Calculated properties

According to PBEsol, Sn2Ge2S3Te in Pm has a hole mass (harmonic mean over directions) of 0.992 m_e. According to LDA, SnGeSb2 in I-42d (remark: doubtful: the k-mesh, or the interpolation on it, may be too coarse) has a density of states within about 0.4 eV of the Fermi level of 0.506 states/eV per atom. Experiment gives Cd0.5Zn0.5S0.5Se0.5 (wurtzite, P63mc) a band gap of 2.43 eV (film, 300 K, optical transmission). At the PBE level, the (11-20) facet of CdZnSSe in R3m, no. 160 (film thickness 4.0 Å) shows a computed smallest direct gap of 2.587 eV. At the LDA level, a slab model of the (100) surface of CoFe (slab thickness of about 8 Å) shows a density of states within about 0.2 eV of the Fermi level of 1.162 states/eV per atom and a largest spin moment on one atom of 3.016 μB. Measurements on undoped InGaZnO4 (R-3m) find a band gap of 3.5 eV (single crystal). At the r²SCAN level, neutral In_Ga in InGaZnO4 in R3m, no. 160 (cell size N_atoms = 28) shows a computed widest gap near the Fermi level of 1.642 eV and a computed gap between filled and empty levels of 1.642 eV. According to PBEsol, Sn_Al in Heusler VMn2Al (1 out of 8) (remark: doubtful) has a density of states within about 0.4 eV of the Fermi level of 0.698 states/eV per atom, a spin polarisation near the Fermi level of -75.75 %, a net spin moment of the cell of 14.84 μB and a largest spin moment on one atom of 1.316 μB. According to PBEsol, Zn2PI in R3m, no. 160 has a volume of 25.1 Å³ per atom. At the HSE06 level, the (110) facet of B1 NaH (film thickness 10.2 Å) shows an ionization potential of 4.88 eV.